Computed values

1. ZrV2S4Se2 in P-3m1: rVV10 lowest zone-center optical phonon frequency (negative if imaginary) 27.70 cm^-1
2. GaCl in Cmcm, +1.6% uniaxial strain along [001], other dimensions held: rVV10 lowest zone-center optical phonon frequency (negative if imaginary) 51.99 cm^-1
3. h-boron nitride in P6_3/mmc: r2SCAN+rVV10 volume 8.8 Å^3/atom [expt.: volume 9.04 Å³/atom (diffraction)]
4. Ta2Ge in I4/mmm: r2SCAN volume 17.0 Å^3/atom
5. alpha-quartz germanium dioxide, -1.5% biaxial strain in the (0001) plane: PBEsol (remark: without LO-TO splitting) highest Γ-point phonon frequency 900 cm^-1 [expt.: unstrained GeO2 (P3121): highest zone-centre phonon 960 cm⁻¹ (Raman)]
6. rhombohedral KNbO3 in R3m, +2.4% biaxial strain in the (11-20) plane: r2SCAN lattice parameter c 7.152 Å, mass per unit volume 4.440 g/cm^3, mean NN distance 2.058 Å, distance from potassium to the closest atom in its first coordination shell 2.770 Å, maximum distance from K to its first-shell neighbors 3.013 Å, (11-20) out-of-plane strain -1.312 % [expt.: unstrained KNbO3 (orthorhombic, Amm2): density 4.617 g/cm³]
7. CuC2NH2Br in P-1: BEEF-vdW volume 15.2 Å^3/atom [expt.: volume 13.89 Å³/atom (120 K, diffraction)]
8. WZ indium arsenide, -4.5% biaxial strain in the (0001) plane: PBEsol volume 26.5 Å^3/atom [expt.: unstrained InAs (F-43m): volume 27.79 Å³/atom (diffraction)]
9. CsRbLa2O4 in P-6m2, +3% biaxial strain in the (0001) plane: TM E(ε) − E(0) 19.49 meV per atom, average in-plane normal stress (+ tensile, − compressive) 5.156 GPa
10. MgSe2 in R-3m: LDA lowest zone-center optical phonon frequency (negative if imaginary) 86.10 cm^-1
11. AgCuHgSnTe4 in I-4: PET-OMAD-S (machine-learned potential) lowest zone-center optical phonon frequency (negative if imaginary) 26.10 cm^-1
12. BaMgAu2Si2 in P-3m1: PBEsol (remark: without LO-TO splitting) highest Γ-point phonon frequency 276 cm^-1
13. Cs2Rb3H5 in C2/m: PBEsol (remark: doubtful) electron effective mass 0.50 m_0
14. Sc2WN4 in Fddd: r2SCAN+D3(BJ) lowest zone-center optical phonon frequency (negative if imaginary) 71.79 cm^-1
15. Mg2AgAlSe4 in I-42m, +0.8% biaxial strain in the (001) plane: r2SCAN static dielectric constant ε0 7.5
16. YInSe2 in R3m: DSH+SOC calculated lowest direct bandgap 2.443 eV
17. Cd3Zn2Se2Te3 in R3m: HISS volume 29.7 Å^3/atom
18. HfZrGeP in R3m: LAK electronic DOS in a window of about ±0.2 eV centered on the Fermi energy 0.641 states/eV per atom, mean Fermi speed 3.089 10⁵ m/s
19. Sc2ZnPd in Fm-3m: PET-MAD-S 1.6 (machine-learned potential) volume 18.1 Å^3/atom
20. NbCuNi6 in Cmmm, at 2 GPa: PBEsol lowest zone-center optical phonon frequency (negative if imaginary) 95.67 cm^-1
21. Zn4InHg3Al4 in I4mm: optPBE-vdW E_f 0.08 eV per atom
22. Ti2WMoS2Se6 in Pmm2: v2-sregTM electronic DOS in a window of about ±0.4 eV centered on the Fermi energy 0.536 states/eV per atom
23. Y4LiZn in P4/mmm: HSE06 (remark: without LO-TO splitting) highest Γ-point phonon frequency 346 cm^-1
24. CoAg5 in P4/mmm: EAM (force field) lowest zone-center optical phonon frequency (negative if imaginary) 58.50 cm^-1